Task: estimate the optB88-vdW result for MnHoO3 in No. 185.
Answer: bulk modulus 164 GPa

Q: What does MS2 give for Na2In2GeSe6 in Cc?
A: The a-axis lattice constant is 12.684 Å, the unit cell dimension b is 8.251 Å, the lattice constant c is 12.916 Å and the interaxial angle β is 108.42 °.

Q: What does vdW-DF-cx give for α-Sr3P2O8 in No. 166?
A: The E_f is -3.04 eV/atom.
Measurements on it find a formation enthalpy of -980 kcal/mol (298 K).

Q: What does rev-vdW-DF2 give for Bi2Ba3TeO9 in No. 165?
A: The computed smallest direct band-gap energy Eg,dir is 2.18 eV.

Q: What does r2SCANh give for zincblende ZnS in No. 216?
A: The zone-center TO phonon frequency is 275 cm^-1.
When it is measured, the zone-centre TO phonon is 279 cm⁻¹ (zincblende).

Task: estimate the r2SCAN+rVV10 result for NiWO4 in P2/c (remark: without LO-TO splitting).
Answer: maximum zone-center phonon frequency (no LO-TO splitting) 878 cm^-1
Measurements on it find a highest zone-centre phonon of 891 cm⁻¹ (wolframite, monoclinic, powder, Raman).

Task: estimate the r2SCAN+D3 result for chalcopyrite CuInS2 in I-42d.
Answer: computed smallest direct band-gap energy Eg,dir 0.41 eV
Experiment gives it a band gap of 1.55 eV (chalcopyrite, single crystal, optical absorption).

Task: estimate the DFT-PBE result for ferroelectric TaLiO3.
Answer: computed smallest direct band-gap energy Eg,dir 3.82 eV
When it is measured, the smallest direct gap is 4.9 eV (298 K).

Q: What does optB88-vdW give for Sn3NaK3Se8 in No. 125?
A: The V/N is 30.6 Å³/atom.

Q: What does SCAN give for Zn2GeO4 in R-3?
A: The computed smallest direct band-gap energy Eg,dir is 2.58 eV.
Experimentally, Zn2GeO4 (R-3) has a band gap of 4.9 eV (300 K).

Q: What does BEEF-vdW give for rocksalt AgBr (remark: without LO-TO splitting)?
A: The maximum zone-center phonon frequency (no LO-TO splitting) is 66 cm^-1.
In the lab, it shows a highest zone-centre phonon of 79 cm⁻¹ (290 K, far-infrared reflection).

Task: estimate the rVV10 result for LiAlSi2O6 in C2/c.
Answer: E_f -2.92 eV/atom
Experimentally, it has a formation enthalpy of -730.1 kcal/mol (α spodumene, 298 K).

Task: estimate the MACE-MPA-0 (a learned potential that was trained on PBE), at its own relaxed structure and not DFT's result for beta-Ga2O3 in No. 12.
Answer: V/N 10.9 Å³/atom
When it is measured, the volume is 10.44 Å³/atom (273 K, diffraction).

Task: estimate the DFT-PBEsol result for TiCu3LiS4 in No. 215.
Answer: V/N 17.7 Å³/atom

Q: What does DFT-r2SCAN give for H3PO4 in No. 14?
A: The a-axis lattice constant is 5.761 Å, the unit cell dimension b is 4.787 Å, the lattice constant c is 11.660 Å and the interaxial angle β is 95.75 °.

Q: What does G0W0@r2SCAN give for beta-GaS in No. 194 (structure from r2SCAN with the rVV10 vdW correction)?
A: The computed smallest direct band-gap energy Eg,dir is 3.13 eV.
In experiments on it, the smallest direct gap is 2.92 eV (modulated reflectance at room temperature).

Q: What does r2SCAN+rVV10 give for HgGdCsSe3 in No. 63?
A: The cohesive energy per atom is 3.77 eV/atom.

Q: What does r2SCANh give for Al14Ca12O33 in No. 82?
A: The frequency of the highest optical mode at Γ with LO–TO splitting is 945 cm^-1.

Q: What does DFT-HSE06 give for double perovskite TaAlCa2O6?
A: The E_f is -3.17 eV/atom.

Task: estimate the r2SCAN+rVV10 result for NaCl-type LiH (remark: without LO-TO splitting).
Answer: maximum zone-center phonon frequency (no LO-TO splitting) 614 cm^-1
Experiment gives LiH (Fm-3m) a highest zone-centre phonon of 590.4 cm⁻¹ (zone-centre TO phonon).

Task: estimate the r2SCAN0 result for spinel Cr2CdO4.
Answer: V/N 11.2 Å³/atom
Experiment gives it a volume of 11.34 Å³/atom (diffraction).

Task: estimate the B3LYP result for VCuRb2S4 in No. 70.
Answer: V/N 29.2 Å³/atom
In experiments on VCuRb2S4 (Fddd), the volume is 26.55 Å³/atom (293 K, diffraction).

Task: estimate the B3LYP result for pyrochlore La2Hf2O7 in Fd-3m.
Answer: frequency of the highest optical mode at Γ with LO–TO splitting 746 cm^-1

Q: What does PBE+D3 give for Ag5IO6 in No. 167?
A: The E_f is -0.16 eV/atom.